First-principles data

At the vdW-DF-cx level, hexagonal GST-147 (P$\bar{3}$m1) shows a volume of 31 Å³/atom.
According to r²SCAN, a (11$\bar{2}$) slab of monoclinic MgPt$_2$Si$_2$ (C2/m) has a surface energy of 0.9 J/m2.
According to r²SCAN, a (0001) slab of hexagonal Ti$_8$AlC$_4$ (P6$_3$/mmc) has a surface energy of 2.0 J/m2.
According to r2SCAN+rVV10, orthorhombic Tl$_2$TeS$_3$ (Pnma) has a computed band gap of 1.4 eV. Experiment gives it a smallest direct gap of 1.61 eV (UV/Vis/NIR absorption).
According to r2SCAN, quasi-harmonic to first order, trigonal CaAs$_2$O$_6$ (P$\bar{3}$1m) has a thermal expansion along c at 300 K by r2SCAN of 8.1 10⁻⁶/K.
According to AFQMC on cohesion (against r2SCAN), rhombohedral Ca$_4$N$_2$BrF (R$\bar{3}$m) has a correction by AFQMC to the cohesive energy of -0.17 eV per atom.
According to r²SCAN, Ba2MnO4 (Pnma) has a net moment of 0.0 μB/atom.
At the a photovoltaic cell's simulation (drift-diffusion, with HSE06's gap and AMSET on r2SCAN+U's bands) level, orthorhombic Cd$_2$OS (Pna2$_1$) (light: lamp, lifetime: 1, gap: HSE06, bands: semilocal) shows a cell efficiency under the lamp of 26.551 %, an open-circuit voltage under the lamp of 0.74 V, a short-circuit current per watt under the lamp of 470 mA/W and a fill factor under the lamp of 76 %.
According to GGA-PBEsol, hexagonal magnesium boron nitride (P6$_3$/mmc) has a shear modulus of 36 GPa and a Young's modulus of 98 GPa.
At the r2SCAN+rVV10 level, the (103) surface plane of BeHgTe₂ (I-42d) shows a surface energy of 0.5 J/m2.
According to r²SCAN, a (11$\bar{2}$1) slab of hexagonal YNi$_5$ (P6/mmm) has a work function of 4.2 eV.
According to PBEsol+DMFT at 600 K with a fixed double counting, hexagonal MgMn$_2$ (P6$_3$/mmc) (double counting: fixed, bands: pbesol, kelvin: 600) has a magnetic ions' share of the states at the poorer edge of the gap by DMFT, taken as 0 if there is no gap or a wide band sets it of 0.00 %.